Computed values

rhombohedral CoAl3O6 in No. 148, (10-11) face, NM calculation | DFT-r2SCAN | surface energy: 2.5 J m⁻²
orthorhombic MnFe14Ge in No. 65 | DFT-r2SCAN | volume per atom: 12 Å^3/atom
beta-SeO2 in Pmc21 | r²SCAN+rVV10 | self-trapping energy of the hole polaron: 0.40 eV | position of the hole polaron level relative to the valence band edge: 1.36 eV
ZnBe2S3 in Cmc21 | DFT-HSE06 | theoretical minimum vertical gap between the valence and conduction bands: 4.93 eV
tetragonal LaInPo in No. 129 | DFT-PBEsol | formation energy from the elements: -0.9 eV/atom
rhombohedral TiTaAuN in No. 166, (0001) face | DFT-r2SCAN (remark: on (0001), next to Au) | dissociation barrier of adsorbed H2O (r2SCAN): 1.60 eV | dissociative adsorption barrier of gas-phase H2O (r2SCAN): 1.31 eV | r2SCAN final-state (FS) energy of H2O split into neighbouring adsorbates: 0.86 eV | r2SCAN saddle-point energy for H2O dissociation: 1.31 eV
rhombohedral Tl2Pb2Se3 in No. 166 | r²SCAN+rVV10 | crystal density: 8.39 g/cm^3 | E_coh: 3.28 eV/atom
orthorhombic MgNiSiO4 in No. 74 | r²SCAN+U | compression modulus: 208 GPa
SrAcAlTiO6 in F-43m | DFT-HSE06 | Heyd–Scuseria–Ernzerhof (HSE06) bulk modulus B: 196 GPa | HSE06 shear modulus G: 123 GPa | Young's modulus E from the HSE06 hybrid functional: 306 GPa
monoclinic lead(IV) chloride (PbCl4) in No. 15 | r²SCAN+rVV10 | crystal density: 3.93 g/cm^3 | energy relative to competing phases: 109 meV per atom | E_coh: 2.52 eV/atom
orthorhombic LaInN2 in No. 33, Sn dopant on an In site (Sn_In) | a hydrogen-like model (on r²SCAN's band mass) (remark: a hydrogen-like estimate) | tin donor binding energy below the conduction band edge with the HSE06 hybrid functional: 0.03 eV | distance of the deepest charge transition level from the closer band edge, calculated with HSE06: 0.03 eV
monoclinic Zn3SnPN5 in No. 4, (100) face | r²SCAN+rVV10 | surface energy: 1.8 J m⁻²
tetragonal Sm3Si6N11 in No. 100 | DFT-r2SCAN | crystal density: 5.29 g/cm^3 | energy relative to competing phases: -51 meV per atom
InAlTe2 in I4/mcm, (100) surface | r²SCAN+rVV10 | surface energy: 0.3 J m⁻²
hexagonal SrBe3O4 in No. 190, ion: Cu, by: interstitial, directions: 1 | r²SCAN (on a learned potential's structures, which DFT didn't relax again where its forces were small, with any size correction from that potential's own relaxations) | migration energy Em of Cu_i along the easiest route: 1.53 eV
hexagonal RbHf2TaN4 in No. 187 | r²SCAN+rVV10 | formation energy from the elements: -1.5 eV/atom
Li2VSiO5 in P4/nmm | DFT-r2SCAN | G: 67 GPa | elastic modulus: 169 GPa
TaS2Cl2 in C2/m | DFT-r2SCAN | theoretical band gap: 1.7 eV
monoclinic Sb15IF48 in No. 8, (310) face | r²SCAN+rVV10 (remark: perhaps lowered by a distortion) | surface energy: 0.3 J m⁻²
Cu6Hg3As4S12 in R3 | DFT-HSE06 | theoretical minimum vertical gap between the valence and conduction bands: 1.30 eV | theoretical band-gap energy (incl. SOC): 1.30 eV | crystal density: 5.33 g/cm^3 | energy relative to competing phases: -5 meV per atom [observed: density 5.5 g/cm³ (aktashite, experimental density)]
rhombohedral Mo8B16H in No. 160, NM calculation | DFT-r2SCAN | crystal density: 7.09 g/cm^3 | E_coh: 6.25 eV/atom | total DOS at the Fermi energy: 0.266 per eV per atom
BaPbSnTeSe2 in P3m1 | an optimally tuned hybrid with spin-orbit coupling | theoretical band gap: 1.1 eV
rock-salt ytterbium monoxide | DFT-r2SCAN | compression modulus: 132 GPa [observed: bulk modulus 130 GPa (give or take 10, by x-ray diffraction under pressure)]
hexagonal Ti3O in No. 194, (10-10) face | DFT-r2SCAN | work function φ: 3.8 eV